First-principles data

AgIn₂Te₃I(010) [Cm, monoclinic], slab thickness = 6.7 Å; GGA-PBEsol; ionization potential: 5.1 eV
ScTi2Ru3 [P4/mmm], neutral Ru vacancy (next to 6 Ru and 8 Ti), 54-atom cell; optB88-vdW; density of states within about 0.4 eV of the Fermi level: 0.425 states/eV per atom
TiCo5Al4 [P4/mmm]; N12; density of states within about 0.4 eV of the Fermi level: 0.641 states/eV per atom; largest spin moment on one atom: 0.000 μB
VCoPt2 [P4/mmm], Fe substituting for Co, 1 in 8; SevenNet-l3i5 (machine-learned potential); substitution energy: 0.1 eV
TiNi2Sn [Fm-3m], (110) surface, 8.5 Å film; r2SCAN meta-GGA; mean distance to the nearest neighbour: 2.507 Å; distance between the film's outermost nuclei: 6.994 Å; shortest distance between two atoms: 2.471 Å
Ga₄AlPSb₄ [R3m, rhombohedral]; GGA-PBEsol (remark: doubtful: it relaxed to a cell whose proportions differ from the given one's by over 8%); density of states within about 0.4 eV of the Fermi level: 0.054 states/eV per atom
ordered PbSe₀.₇₅Te₀.₂₅ [I4/mmm, tetragonal], point defect Se_Te[0], supercell size: 32 atoms, reference: pure elements; mBEEF (remark: doubtful: it includes the strain energy of another functional's geometry); defect formation energy: -0.4 eV
SrYPt₂P₂ (strontium yttrium platinum phosphide) [P3̄m1, trigonal]; HSE06 hybrid DFT; density of states within about 0.2 eV of the Fermi level: 0.157 states/eV per atom
LaYNiCu intermetallic [Amm2, orthorhombic], (010) slab, slab thickness = 11.3 Å; HSE06 hybrid DFT (remark: doubtful: it includes the strain energy of another functional's geometry); surface energy: 1.0 J/m²
FeCo2Ga [Fm-3m]; r2SCAN meta-GGA; net moment: 1.3 μB per atom [experiment: saturation moment per atom 1.292 μB]
Cs₂Fe₄Sb₃P [Amm2, orthorhombic]; HISS; calculated band gap: 0.0 eV
monoclinic wolframite-type CuWO₄(010), slab thickness = 16.6 Å; HSE06 hybrid DFT (remark: not the ground state; doubtful: two programs disagree under PBEsol); surface energy: 0.9 J/m²
TiBi4 [C2/c], Hf substituting for Ti, 1 in 6; r2SCAN+SOC (remark: doubtful: it includes the strain energy of another functional's geometry); substitution energy: 0.1 eV
Mo4Se3Te5 [Pm], Sb substituting for Se (site 1 of 3), 1 in 6; r2SCAN+rVV10 (remark: doubtful); substitution energy: 1.8 eV
Ta4BP [I422]; r2SCAN meta-GGA; density: 14.57 g/cm³; mean distance to the nearest neighbour: 2.517 Å; mean distance from B to its 10 nearest neighbours: 2.523 Å; mean distance from P to its 10 nearest neighbours: 2.523 Å
TiWN2 [P3m1], neutral N vacancy (next to 4 Ti), 32-atom cell; r2SCAN meta-GGA; density of states within about 0.4 eV of the Fermi level: 0.565 states/eV per atom
KNaO [Cmmm]; RPA@r2SCAN; energy of mixing from K2O and Na2O in the P42/mnm structure: 16.19 meV/atom
CrB-type TaB; rev-vdW-DF2; density of states within about 0.4 eV of the Fermi level: 0.211 states/eV per atom
TaCuGe (tantalum copper germanide) [Pnma, orthorhombic], (001) slab, slab thickness = 7.4 Å; GGA-PBEsol; work function: 4.3 eV
RhAlCl₆ (rhodium aluminum chloride), point defect Pt_Rh in a sheet, 1 of 4 replaced; HSE06 hybrid DFT (remark: doubtful: it includes the strain energy of another functional's geometry); substitution energy: 1.7 eV
Sc₅GeS₅ [C2/m, monoclinic], point defect Cl_S (site 2 of 3), 1 of 20 replaced; GGA-PBEsol; substitution energy: 0.5 eV
TiAl₅ intermetallic [Cmmm, orthorhombic], (010) slab, slab thickness = 12.5 Å; HSE06 hybrid DFT; calculated band gap: 0.0 eV
Zr6RuSe2 [P-62m]; rMS-RPBEl; energy of formation: -0.7 eV per atom
SrMgAl3 [I-4m2], neutral Al interstitial, 45-atom cell; HSE06 hybrid DFT; density of states within about 0.4 eV of the Fermi level: 0.265 states/eV per atom
WRh₃ intermetallic [Pmmn, orthorhombic], (100) slab, slab thickness = 8.6 Å; r2SCAN+SOC (remark: doubtful: it includes the strain energy of another functional's geometry); surface energy: 2.6 J/m²
V2Au [C2/m], (001) surface, 5.9 Å film; GAM (remark: doubtful: it includes the strain energy of another functional's geometry); surface energy: 1.4 J/m²
Zr2Ti2BiSb [I4mm]; PET-MAD-S 1.6 (machine-learned potential); volume: 21 Å³ per atom
YRu₄P₂ (yttrium ruthenium phosphide) [P4₂/mnm, tetragonal]; PET-MAD-S 1.6 (machine-learned potential); elastic constant C44: 36.46 GPa; Poisson's ratio (Hill average): 0.364; longitudinal speed of sound in a polycrystal: 5.423 km/s; transverse speed of sound in a polycrystal: 2.506 km/s; elastic Debye temperature: 341.1 K
NbV₂Ga₂ intermetallic [P4/mbm, tetragonal], neutral vanadium on the Nb site, 30 atoms per supercell; DFT-LDA; density of states within about 0.4 eV of the Fermi level: 0.649 states/eV per atom
YbPdTl [P31m], Zr substituting for Yb, 1 in 9; GGA-PBEsol; substitution energy: 0.7 eV
La₄PSb₂As [Cmmm, orthorhombic]; r2SCAN meta-GGA; density of states within about 0.4 eV of the Fermi level: 0.109 states/eV per atom; energy of mixing from La4PAs3 and La4PSb3 in the Cmmm structure: 45.77 meV/atom
Sc₄InSeS₂ [P2/m, monoclinic]; r2SCAN+SOC; calculated band gap: 0.0 eV